Computed values

AgGaC in F-43m | GGA-PBEsol (remark: doubtful) | lowest optical phonon frequency at Γ (imaginary shown as negative) -95.63 cm-1
Zn3HgS4 in P3m1, trigonal, ε_biax = -1.5% in the (0001) plane | GGA-PBE | lowest optical phonon frequency at Γ (imaginary shown as negative) 30.44 cm-1
2H-SnS2 in P-3m1, +1% biaxial strain in the (0001) plane | MACE-MPA-0+D3(BJ) (machine-learned potential) | lowest optical phonon frequency at Γ (imaginary shown as negative) 199.1 cm-1
Zn2NCl in P3m1, trigonal | PBE+rVV10L | lowest optical phonon frequency at Γ (imaginary shown as negative) 72.10 cm-1
Ga5P3As2 in R3m, rhombohedral | PET-OMat-S (machine-learned potential) | lowest optical phonon frequency at Γ (imaginary shown as negative) 46.54 cm-1
AlNiCu2 in F-43m, cubic | PET-OMat-S (machine-learned potential) | lowest optical phonon frequency at Γ (imaginary shown as negative) 167.2 cm-1
NbVCSi in R3m, rhombohedral | MACE-MPA-0 (machine-learned potential) | lowest optical phonon frequency at Γ (imaginary shown as negative) 133.6 cm-1
HfWSi4 in Amm2 | PET-OMat-S (machine-learned potential) | lowest optical phonon frequency at Γ (imaginary shown as negative) 46.35 cm-1
epsilon-TiH2, ε_biax = -1% in the (110) plane | PET-OMat-S (machine-learned potential) | lowest optical phonon frequency at Γ (imaginary shown as negative) 1082 cm-1
WTiSiGe in Pmm2, orthorhombic | PET-OMAD-S (machine-learned potential) | lowest optical phonon frequency at Γ (imaginary shown as negative) 102.9 cm-1
WMoSe4 in Pmmn, +1% uniaxial strain along [010], other dimensions held | PBE+D3(BJ) | lowest optical phonon frequency at Γ (imaginary shown as negative) 25.91 cm-1
TiZrCN in P4/mmm, +1.5% uniaxial strain along [100] | r²SCAN | lowest optical phonon frequency at Γ (imaginary shown as negative) 218.7 cm-1
CsI in Fm-3m, cubic, ε_biax = +3% in the (001) plane | r²SCAN | lowest optical phonon frequency at Γ (imaginary shown as negative) 47.95 cm-1
willemite-II Si3N4, ε_biax = -1.5% in the (111) plane | GGA-PBE | lowest optical phonon frequency at Γ (imaginary shown as negative) 273.7 cm-1 | average high-frequency dielectric constant 4.654 | isotropically averaged refractive index n(λ → ∞) 2.157 | Δn (ne − no) 0.020 [experimental value: unstrained Si3N4 (P63/m): electronic permittivity = 4; unstrained Si3N4 (phase not stated): refractive index = 2 (at 500 nm)]
BiSbSe3 in R3m, rhombohedral | PBE+D3(BJ) | lowest optical phonon frequency at Γ (imaginary shown as negative) 48.77 cm-1
PbSnO3 in Amm2 | GGA-PBE | lowest optical phonon frequency at Γ (imaginary shown as negative) -59.25 cm-1